Simulation summary

Ge$_2$Bi$_2$Se$_5$ [#164] | rev-vdW-DF2 | volume per atom: 26 A^3/atom
α-MoGe$_2$, +1% [001] uniaxial strain | DFT (PBE) | volume per atom: 16 A^3/atom [measured: unstrained MoGe2 (Pnma): volume 15.65 Å³/atom (diffraction)]
β-Ag$_2$Te | DFT (PBEsol) | volume per atom: 22 A^3/atom [measured: volume 22.61 Å³/atom (diffraction)]
C15 Zn$_2$Zr, -2% [001] uniaxial strain | DFT (PBEsol) | volume per atom: 16 A^3/atom [measured: unstrained Zn2Zr (Fd-3m): volume 16.86 Å³/atom (diffraction)]
manganese tin nitride (Mn$_3$SnN) [#115] | DFT (PBE) | volume per atom: 12 A^3/atom
ordered Sn$_{0.25}$Si$_{0.25}$Ge$_{0.5}$ [#160], biaxially strained by +1% in the (10$\bar{1}$0) plane | GFN1-xTB (tight binding) | volume per atom: 26 A^3/atom
AlB$_5$P$_6$ [#189] | PBE+D3(BJ) | volume per atom: 16 A^3/atom
potassium sodium titanium oxide (KNaTiO$_3$) [#15], -3% [010] uniaxial strain | DFT (PBEsol) | volume per atom: 14 A^3/atom
theta-Al$_2$O$_3$ | DFT (PBEsol) | volume per atom: 9 A^3/atom [measured: volume 9.37 Å³/atom (diffraction)]
hafnium zirconium titanium nitride (Hf$_2$Zr$_2$TiN$_5$) [#166] | SevenNet-l3i5 (machine-learned potential) | volume per atom: 12 A^3/atom
lithium nickel cobalt oxide (Li$_2$NiCo$_3$O$_8$) [#160], P = 1.5 GPa | DFT (PBE) | volume per atom: 9 A^3/atom
cobalt platinum nickel silicide (CoPt$_4$Ni$_3$Si$_8$) [#6], +0.8% [001] uniaxial strain | DFT (PBE) | volume per atom: 14 A^3/atom
SiO2 [Pccn], +3% biaxial strain in the (100) plane | DFT (PBEsol) | volume per atom: 14 A^3/atom [measured: unstrained SiO2 (P3221): volume 12.55 Å³/atom (diffraction)]
In2TaNbO8 [I-4m2] | MACE-MPA-0 (machine-learned potential) | volume per atom: 13 A^3/atom
Ga [Cmce], -3.6% biaxial strain in the (001) plane | RPBE+D3 | volume per atom: 19 A^3/atom [measured: unstrained Ga (Cmce): volume 19.47 Å³/atom (diffraction)]
α-Cr$_2$O$_3$ | DFT (r2SCAN) | volume per atom: 10 A^3/atom [measured: volume 9.64 Å³/atom (298 K, diffraction)]